L21 SnZrNi2 / AM05 / atomic volume 15 A^3/atom [experiment: volume 15.38 Å³/atom (diffraction)]
CsAg5Te3 (P42/mnm) / r2SCAN, corrected for spin-orbit coupling / E_f -0.4 eV/atom
alpha-beryllia / vdW-DF2 (remark: without LO-TO splitting) / highest optical phonon frequency at Γ 872 cm⁻¹ [experiment: highest zone-centre phonon 1097 cm⁻¹ (bromellite, Raman)]
TlCr5Se8 (C2/m) / DFT (PBEsol) / net spin moment 0.2 μB/atom
In2BP3O12 (P63/m) / HSE06+D3 / E_f -2.2 eV/atom
In2BaO4 (P21/c), on the r2SCAN structure / DD-RSH-CAM with spin-orbit coupling / theoretical E_g (direct) 3.75 eV [experiment: band gap 2.8 eV (monoclinic, powder, diffuse reflectance)]
Si2ON2 (Cmc21) / rev-vdW-DF2 / G_iso 92.5 GPa / E_iso 219 GPa / ν_iso 0.183 / elastic stiffness c11 279 GPa / elastic stiffness c12 59.7 GPa / elastic stiffness c13 40.4 GPa [experiment: shear modulus 92 GPa (ceramic, hot-pressed), Young's modulus 222 GPa (ceramic, hot pressed with 5 wt% MgO, 99% dense), Poisson's ratio 0.2 (ceramic, hot-pressed)]
ZnCr2O4 (zinc chromite) (Fd-3m) / DFT (PBEsol) / E_f -1.9 eV/atom [experiment: formation enthalpy -1548.1 kJ/mol (298 K)]